Calculated properties

compound & space group & system & theory & calculated smallest direct gap [eV] & expt. \\
\hline
KO$_{3}$Br(11$\bar{2}$0) & No. 160 & 5.9 Å thin film & HSEsol & 6.093 & - \\
cuprite (Cu$_{2}$O) & - & (111) surface, 7.5 Å thin film & GGA-PBEsol & 0.534 & bulk Cu2O (cuprite, Pn-3m): band gap 2.0 eV \\
AgAuTe(100) & No. 63 & 6.6 Å thin film & GGA-PBEsol & 0.768 & - \\
NaLaOSe(11$\bar{2}$0) & No. 160 & 12.0 Å thin film & GGA-PBE & 1.783 & - \\
AlScO$_{3}$ & No. 156 & - & LDA & 3.494 & - \\
BiSb3S3Te3 & Cm & sheet, 1 layer & PBE+D3(BJ) & 0.674 & - \\
Pb2SnSe3 & P-3m1 & - & HSE06 & 0.463 & Pb2SnSe3 (alloy, Fm-3m): band gap 0.1 eV (film, doped, 2 K, infrared Landau-level magneto-spectroscopy) \\
Y$_{2}$ScAlO$_{6}$ & - & (11$\bar{2}$0) slab, slab thickness of about 8 Å & GGA-PBEsol & 3.754 & - \\
CdSb-type ZnAs(010) & - & 11.0 Å thin film & HSE06@PBE & 1.555 & - \\
SnGeSiN4 & P21/m & (010) surface, 4.7 Å film & HSE03 & 0.768 & - \\
ZrTiO$_{4}$ & No. 31 & - & HSE06 & 5.061 & ZrTiO4 (alloy, Pbcn): band gap 3.65 eV (diffuse reflectance at room temperature) \\
BAs & No. 194 & isolated sheet, 3-layer-thick film & HSE06 & 0.395 & bulk BAs (zinc blende, F-43m): smallest direct gap 4.12 eV (300 K, spectroscopic ellipsometry) \\
cubic GaN(110) & - & 11.2 Å thin film & BLYP & 1.238 & bulk GaN (cubic, F-43m): band gap 3.23 eV (300 K) \\
InGaS$_{2}$ & No. 186 & - & HSE06@PBE & 1.776 & - \\
PbI$_{2}$ & No. 186 & - & HSE06@PBE & 2.799 & band gap 2.56 eV (4-layer polytype, 4.2 K) \\
Ta$_{2}$O$_{5}$(010) & No. 65 & 19.7 Å thin film & HSE06@PBE & 3.761 & bulk Ta2O5 (Amm2): band gap 4.0 eV (powder, diffuse reflectance) \\
HfSSe & Cm & sheet, 2 layers & r²SCAN & 1.093 & - \\
tetragonal WO$_{3}$(100) & No. 130 & 5.2 Å thin film & vdW-DF-cx & 2.860 & bulk WO3 (P21/c): smallest direct gap 3.5 eV (direct optical gap, photoelectrochemical) \\
anatase-type ZrO$_{2}$(001) & No. 141 & 10.7 Å thin film & SCAN & 3.817 & bulk ZrO2 (monoclinic, P21/c): smallest direct gap 5.3 eV (electron energy loss spectroscopy) \\
CsI$_{3}$(001) & No. 62 & 15.7 Å thin film & HSE06 & 2.852 & bulk CsI3 (Pnma): band gap 1.79 eV (single crystal) \\
HfZrO$_{4}$(100) & No. 59 & 7.2 Å thin film & HSE06@PBE & 5.532 & - \\
ScGaN2 & Pmmn & (010) surface, 9.0 Å film & LDA & 1.780 & - \\
SiO$_{2}$ & No. 33 & - & HSE06@PBE & 7.563 & SiO2 (P42/mnm): optical gap 8.75 eV (single crystal, 290 K, optical absorption threshold) \\
Hf$_{3}$ZrS$_{5}$Se$_{3}$ & No. 6 & isolated sheet, 2-layer-thick film & HSE06@PBE & 1.675 & - \\